Hf6 In5 Sb1 in Cmmm, Tl_In center (site 2 of 3), on 1 of 15 sublattice sites by r²SCAN -> length of lattice vector a 4.418 Å, b lattice parameter 13.33 Å, c-axis lattice parameter 8.757 Å, average nearest-neighbor distance at the 12-coordinate dopant site 3.142 Å, relative variation of the volume per atom 0.165 %
Ag2 Ge1 S3 in Cc, (010) facet, d_slab = 6.0 Å by r²SCAN -> calculated band-gap energy 1.4 eV; vs lab value: Ag2 Ge1 S3 (Cmc21): optical gap = 2.04 eV (extrapolated as for an indirect gap, at an unstated temperature, by diffuse reflectance, on a polycrystalline sample)
Al4 Co2 Nb1 Ru3 in P4mm, V_Al× center (site 3 of 4), 40 atoms per supercell by GGA-PBEsol -> near-Fermi-level density of states (DOS, window half-width ≈ 0.4 eV) 0.790 states/eV per atom, electron spin polarization in an energy window around E_F -0.67 %, net magnetic moment of the simulation cell (spin only) 0.149 μB, maximum site-projected spin moment 0.029 μB
χ-Fe₅C₂, (001) facet, d_slab = 12.2 Å by PBEsol+DMFT -> maximum PM-phase persistent d-shell moment 2.321 μB, max. d-shell μ_inst 2.648 μB
MgMoN2 in P63/mmc by GGA-PBEsol -> mean atomic volume 10 Å³ per atom; vs lab value: volume = 9.68 Å³/atom (298 K, diffraction)
As1 Co1 Ni1 in P6̄2m, (101̄0) facet, d_slab = 15.6 Å by SG4 -> work function 4.7 eV
SrLa5Au6 in Cmmm, (010) surface, 7.9 Å film by SG4 -> calculated band-gap energy 0.0 eV
Hg3SSeTe in Imm2, neutral Hg vacancy (next to 2 Se and 2 Te), 30-atom cell, from the pure elements by r²SCAN -> E_f 1.3 eV
Ba1 Ga4 O7 in Pmn2₁, Pb_Ga center (site 2 of 2), on 1 of 16 sublattice sites by HSE -> substitution energy E_sub 4.1 eV
Fe3 Ni1 in R3̄m, (0001) facet, d_slab = 4.8 Å by r²SCAN -> work function 4.1 eV
AlB2-type CrB2 in P6/mmm by r²SCAN -> magnetic moment 0.6 μ_B/atom
As2 Ga4 In3 Sb5 in P1, V_Sb× center (site 3 of 5), 28 atoms per supercell by HSE -> calculated HOMO-LUMO energy gap ΔE_HL 0.000 eV
Be3 S2 Se2 Zn1 in Cmm2, Znᵢ× center, 32 atoms per supercell by GW (G₀W₀@HSE06) -> calculated largest energy gap near the Fermi level 2.364 eV, calculated HOMO-LUMO energy gap ΔE_HL 2.364 eV
As2 Ba2 Ca1 Cd2 Mg1 P2 in Cm by GGA-PBEsol -> longitudinal wave velocity of the polycrystalline aggregate 4.264 km s⁻¹, aggregate shear-wave velocity V_S 2.468 km s⁻¹, Debye temperature (elastic) 277.4 K
Al1 C2 Hf1 in P4/mmm by r²SCAN -> near-Fermi-level density of states (DOS, window half-width ≈ 0.4 eV) 0.516 states/eV per atom
Au6 Cu3 Mg5 in Amm2 by GGA-PBEsol -> ΔH_f -0.3 eV per atom